Computed values

- tetragonal La2Rh2Sn (No. 127): DFT (r2SCAN) ratio of the second-greatest to the greatest of the three principal plasma energies 0.90, share of sunlight that a flat surface absorbs 42 %, transmittance of daylight through a film 10 nm thick 26 %, plasmonic quality −ε1/ε2 at 800 nm 0.10, reflectance at 800 nm 61 %, contrast of the reflectance between polarisations at 800 nm 1 points
- rhombohedral Ag3SbTe3 (No. 161): hybrid DFT (HSE06) calculated least direct gap 1.42 eV
- orthorhombic CaGd2O4 (No. 62): DFT (r2SCAN) calculated band gap 3.8 eV
- rhombohedral NaTlO2 (No. 166): G0W0 with the Wannier-Mott model (from r2SCAN) energy of the lowest direct exciton by G0W0 and the Bethe-Salpeter equation 1.94 eV
- Heusler Co2MnSb (No. 225), (110) surface: DFT (r2SCAN) surface energy 1.6 J/m²
- tetragonal BaMnPF (No. 129): DFT (r2SCAN) bulk modulus 57 GPa
- Ti3PbN (Cmcm): DFT (r2SCAN) bulk modulus 132 GPa
- monoclinic Ag2SiS3 (No. 14): r2SCAN+rVV10 calculated Kane energy of the transition across the least direct gap 0.00 eV
- AuBe5-type HfNi5: DFT (r2SCAN) calculated band gap 0.0 eV
- In3Se2 (R-3m): DFT (r2SCAN) root-mean-square Fermi velocity 7.64 10⁵ m/s, plasma frequency along a 3.66 eV, plasma frequency along b 3.66 eV, plasma frequency along c 3.51 eV
- tetragonal Ca2AlO4 (No. 139): DFT (r2SCAN) density 3.55 g/cm³, energy above competing phases 83 meV/atom, cohesive energy 5.69 eV/atom, states at Fermi level 0.39 per eV per atom
- monoclinic La2Pd6Sb (No. 12): the Boltzmann equation for a metal (on r2SCAN's electron-phonon coupling, with PBEsol's spin-orbit correction) mean free path of electrons at 300 K in r2SCAN, with any correction for spin-orbit coupling 3.1 nm, phonon-limited resistivity at 300 K 84.77 μΩ cm, resistivity at 300 K of a square wire 8 nm wide in r2SCAN, with any correction for spin-orbit coupling 94.9 μΩ cm, Drude lifetime of the electrons at 300 K in r2SCAN, with any correction for spin-orbit coupling 6.7 fs, ratio of the highest to the lowest resistivity by direction in r2SCAN, with any correction for spin-orbit coupling 1.55, phonon-limited resistivity at 300 K along the best direction in r2SCAN, with any correction for spin-orbit coupling 68.44 μΩ cm
- orthorhombic NbNiSi (No. 62), (210) surface, no spin: DFT (r2SCAN) surface energy 2.4 J/m²
- tetragonal AgAl3As2Te2 (No. 115): HSE06 with spin-orbit coupling calculated band gap 1.5 eV
- TaNbO5 (Pnma): hybrid DFT (HSE06) magnetic moment 0.0 μB per atom
- orthorhombic Cu3VSe2S2 (No. 35): hybrid DFT (HSE06) calculated band gap 1.8 eV
- tetragonal MnIrO4 (No. 109), temperature: 300, mass of: Ir, mass: 55.0: Boltzmann equation in r2SCAN, with Ir's mass set to 55 (remark: without scattering by spins) mean lattice thermal conductivity at 300 K by the Boltzmann equation in r2SCAN, with one element's mass changed 51.81 W/(m K), lattice thermal conductivity in its best direction at 300 K by the Boltzmann equation in r2SCAN, with one element's mass changed 65.50 W/(m K), lattice thermal conductivity in its worst direction at 300 K by the Boltzmann equation in r2SCAN, with one element's mass changed 44.97 W/(m K), ratio of the best direction's lattice thermal conductivity to the worst's at 300 K by the Boltzmann equation in r2SCAN, with one element's mass changed 1.46, mean lattice thermal conductivity with one isotope of each element at 300 K by the Boltzmann equation in r2SCAN, with one element's mass changed 51.92 W/(m K), lattice thermal conductivity along a at 300 K by the Boltzmann equation in r2SCAN, with one element's mass changed 44.97 W/(m K)
- Mg2HgZnS4 (I-42m): hybrid DFT (HSE06) calculated band gap 2.8 eV
- monoclinic Cu2Fe2Ge4O13 (No. 11): r2SCAN+U largest atomic moment 4.00 μB, magnetisation 0.00 T, lead of parallel spins over the best other order -29 meV per magnetic atom; vs experiment: ordered moment 3.62 μB (monoclinic, antiferromagnetic state, for Fe, 1.5 K, neutron diffraction)
- rhombohedral Li2Sr2Mg15 (No. 166): DFT (r2SCAN) magnetic moment 0.0 μB per atom
- PrAsTe (Pnma): DFT (r2SCAN) bulk modulus 64 GPa
- scheelite-type lead tungstate: r2SCANh (remark: without LO-TO splitting) highest zone-center phonon 936 cm⁻¹; vs experiment: highest zone-centre phonon 906 cm⁻¹ (scheelite, 300 K, Raman scattering)
- tetragonal silver aluminum telluride (No. 122): DFT (r2SCAN) lattice thermal conductivity in its best direction at 300 K by the Boltzmann equation in r2SCAN 1.67 W/(m K)
- rhombohedral Al6WO12 (No. 148), temperature: 300, mass of: W, mass: 96.0: Boltzmann equation in r2SCAN, with W's mass set to 96 share of the lattice thermal conductivity that is tunnelling between modes at 300 K by the Boltzmann equation in r2SCAN, with one element's mass changed 14.96 %, share of the heat-carrying phonons' scattering that is by four-phonon collisions at 300 K by the Boltzmann equation in r2SCAN, with one element's mass changed 3.4 %, free path beyond which half of the heat is carried at 300 K by the Boltzmann equation in r2SCAN, with one element's mass changed 25.2 nm, lattice thermal conductivity along a at 300 K by the Boltzmann equation in r2SCAN, with one element's mass changed 7.07 W/(m K), lattice thermal conductivity along b at 300 K by the Boltzmann equation in r2SCAN, with one element's mass changed 7.07 W/(m K), lattice thermal conductivity along c at 300 K by the Boltzmann equation in r2SCAN, with one element's mass changed 8.13 W/(m K)
- tetragonal Na2CdSnS4 (No. 82): r2SCAN+rVV10 bulk modulus 27 GPa
- hexagonal Cu2ZrGa (No. 194): r2SCAN with the coupling to phonons Sommerfeld coefficient γ in r2SCAN, with any correction for spin-orbit coupling 6.10 mJ/(mol K²)
- triclinic KLi3PbO4 (No. 2): hybrid DFT (HSE06) calculated least direct gap 3.09 eV
- monoclinic Li2Cd5 (No. 15): DFT (r2SCAN) volume 20 Å³ per atom
- monoclinic Ag2BeSiS4 (No. 7), carriers: electrons: HSE06 with spin-orbit coupling where it matters, over all directions electron effective mass 0.28 electron masses
- hexagonal GdZnGa (No. 194), (10-13) surface: DFT (r2SCAN) surface energy 1.2 J/m²
- tetragonal Mo5Ge3 (No. 140), wavelength: 250, thickness: 10: DFT (PBEsol) least plasma energy over polarisations 3.01 eV, ratio of the second-greatest to the greatest of the three principal plasma energies 0.90, reflectance at 250 nm 49 %, plasmonic quality −ε1/ε2 at 250 nm 0.1177, lightness L* 81, redness a* -3
- cubic NiHfF6 (No. 225), (01-12) surface: DFT (r2SCAN) surface energy 0.5 J/m²